In experiments on HfO2 (P21/c), the volume is 11.53 Å³/atom (diffraction). Calculations on o-HfO2 (Pca2_1) with PBE yield an atomic volume of 11 Å³ per atom.

With LDA, we obtain for monoclinic RuNiSi2 (P2_1) an E_f of -0.7 eV per atom.

In experiments on unstrained KF (Fm-3m), the highest zone-centre phonon is 185.8 cm⁻¹. Calculations on carobbiite (KF) (+2.4% biaxial strain in (001), no Poisson relaxation) with MACE-MPA-0 (machine-learned potential) (remark: without LO-TO splitting) yield a maximum zone-center phonon frequency (no LO-TO splitting) of 168 cm⁻¹.

With LDA, we obtain for hexagonal Mg2La (P6_3/mmc) an E_f of 0.0 eV per atom.

Measurements on LaPb3 (Pm-3m) find a = 4.906 Å (diffraction). Calculations on L12 LaPb3 with r2SCAN yield a unit cell dimension a of 4.949 Å, a theoretical density of 10.42 g/cc, an average nearest-neighbor distance of 3.499 Å, a min. La–1NN distance of 3.499 Å and a maximum first-shell bond length around lanthanum of 3.499 Å.

With mBJ, we obtain for tetragonal MnO2 (P4_2nm) a magnetic moment per atom of 0.0 μB per atom.

Calculations on cubic Al3Pt (Pm-3m) with MACE-MPA-0 (machine-learned potential) yield an atomic volume of 15 Å³ per atom.

Calculations on cubic AgS3 (Im-3m) with PBE yield a lowest zone-centre optic mode frequency (negative when imaginary) of 112.3 cm⁻¹.

With PBE, we obtain for orthorhombic Fe3CoPt4Ni4 (Pmm2) ([100] axis strained uniaxially by +2%) a unit cell dimension a of 3.800 Å, a unit-cell edge length b of 3.734 Å, a lattice parameter c of 10.99 Å, a theoretical density of 13.22 g/cc, an average nearest-neighbor distance of 2.570 Å and a min. Fe–1NN distance of 2.495 Å.

With SevenNet-0 (machine-learned potential), we obtain for IrPdSi2 (Pmn21) (remark: doubtful: it relaxed to a cell whose proportions differ from the given one's by over 8%) an E_f of -0.6 eV per atom.

With PBEsol, we obtain for rhombohedral ordered Si0.5Ge0.5 (R-3m) (+2% axial strain along [11-20] at fixed cross-section) a lowest zone-centre optic mode frequency (negative when imaginary) of 72.53 cm⁻¹.

Calculations on orthorhombic TiSiO4 (Cmmm) with MACE-MPA-0+D3(BJ) (machine-learned potential) yield a K_0 of 263 GPa.